* As<sub>2</sub>Te<sub>2</sub>S [R-3m, rhombohedral], start: r²SCAN: G0W0@r2SCAN smallest direct energy gap from single-shot GW with r²SCAN orbitals and eigenvalues 1.04 eV, E<sub>g</sub>,dir − E<sub>g</sub> (G0W0 on r2SCAN) 0.10 eV
* CuO [P3<sub>2</sub>21, trigonal]: r2SCAN+U shear modulus μ 47 GPa, Young's modulus 128 GPa [experiment: CuO (C2/c): shear modulus = 47 GPa (polycrystal, measured elastic data extrapolated to full density), Young's modulus = 125 GPa (polycrystal, measured elastic data extrapolated to full density)]
* Sc<sub>6</sub>SeO<sub>12</sub> [R-3, rhombohedral]: HSE06 theoretical E<sub>gap</sub> 4.82 eV
* (100) Al<sub>2</sub>Pd<sub>2</sub>O<sub>7</sub> surface [C2/m, monoclinic]: r2SCAN surface energy γ 0.57 J/m2
* HfTaWB2 [P4/mbm]: r2SCAN shear modulus μ 191 GPa, Young's modulus 461 GPa
* Nb<sub>4</sub>As<sub>3</sub>Se [P-6m2, hexagonal]: PBEsol mass per unit volume 8.17 g/cm3, decomposition energy (negative if stable) 26 meV atom⁻¹, density of states at the Fermi energy 0.40 per eV per atom
* Cu<sub>2</sub>Li [Fd-3m, cubic]: r2SCAN E<sub>f</sub> -0.04 eV per atom
* Cu<sub>2</sub>Co<sub>2</sub>Hf<sub>3</sub>Sb<sub>4</sub> [Cmm2, orthorhombic]: r2SCAN net magnetization 0.00 μ_B/atom
* Al4As2S3 [P1]: r2SCAN+rVV10 mass per unit volume 2.93 g/cm3, decomposition energy (negative if stable) 43 meV atom⁻¹, atomization energy per atom 4.30 eV per atom
* Ga<sub>2</sub>MgGeN<sub>4</sub> [Cmc2<sub>1</sub>, orthorhombic]: r2SCAN E<sub>f</sub> -0.67 eV per atom
* SnRaSeS<sub>2</sub> [Pnma, orthorhombic]: HSE06+D3 net magnetization 0.00 μ_B/atom
* (001) PtBa<sub>4</sub>Sb<sub>2</sub> surface [I-42d, tetragonal]: r2SCAN+rVV10 surface energy γ 0.63 J/m2